DFT results

compound & space group & system & experiment & functional & remark & electron affinity [eV] \\
\hline
monoclinic indium germanate(110) surface & - & 16.0 Å thick film & - & DFT-PBEsol & - & 5.97 \\
MoSSe & Imm2 & sheet, 1 layer & - & MS2 & - & 4.07 \\
GaSe (gallium(II) selenide) & - & 2D form & - & DFT-HSE06 & - & 3.21 \\
orthorhombic H4LiN2Na(010) surface & Fdd2 & 8.4 Å thick film & - & DFT-PBE & - & 1.54 \\
α-magnesium hydride(001) surface & - & 9.0 Å thick film & - & PBEsol+D3(BJ) & - & 2.12 \\
monoclinic lanthanum tantalate(001) surface & - & 11.5 Å thick film & - & DFT-PBEsol & - & 1.79 \\
monoclinic BaS3Se(001) surface & P21/m & 20.4 Å thick film & - & DFT-PBEsol & - & 4.03 \\
α-gallium(III) nitride(10-10) surface & - & 11.0 Å thick film & electron affinity 4.06 eV ((10-10) face, scanning tunnelling spectroscopy in vacuum) & revPBE+D3(BJ) & - & 3.62 \\
rhombohedral AlAsInP(11-20) surface & R3m & 4.1 Å thick film & - & DFT (LDA) & - & 3.86 \\
rhombohedral AuInSe2(11-20) surface & R3m & 4.3 Å thick film & - & DFT-PBEsol & - & 3.84 \\
trigonal Al2As3In(11-20) surface & P3m1 & 4.1 Å thick film & - & DFT-r2SCAN & - & 3.57 \\
orthorhombic S3SeSn2 & Pmn21 & 2D form, 1-layer & - & PBE+D3(BJ) & doubtful & 5.14 \\
cubic C (carbon) & Fd-3m & (111) surface, slab thickness 10.3 Å, H-passivated & - & DFT-PBE & - & 0.84 \\
trigonal Ca2F6Pb(10-10) surface & P-3m1 & 6.8 Å thick film & - & PBEsol+D3(BJ) & - & 1.92 \\
24H-cadmium(II) iodide & - & 2D form, 2-layer & - & PBE+D3(BJ) & - & 3.94 \\
rhombohedral ClF3Sr2(11-20) surface & R3m & 6.3 Å thick film & - & PBE0@PBE & - & 0.83 \\
monoclinic AgCo2NaO4(010) surface & C2/m & 7.2 Å thick film & - & DFT-PBE & doubtful: the cell isn't fully relaxed & 3.66 \\
RbSn3 & P63/mmc & (0001) surface, 5.4 Å film & - & DFT-PBEsol & - & 2.96 \\
CdCl4Sn & - & 2D form & - & DFT-PBE & - & 3.80 \\
rhombohedral SSeW & R3m & 2D form, 2-layer & - & SCAN & doubtful & 4.67 \\
trigonal GaInSe2 & P3m1 & 2D form, 1-layer & - & r2SCAN+D3(BJ) & doubtful & 4.09 \\
trigonal HgSe2Zn(11-20) surface & P3m1 & 8.3 Å thick film & - & DFT-HSE06 & - & 4.05 \\
orthorhombic CuS3Ta(001) surface & Pnma & 5.8 Å thick film & - & DFT-PBEsol & - & 5.10 \\
rhombohedral MoNaO2(11-20) surface & R-3m & 5.6 Å thick film & - & RPBE & - & 1.54 \\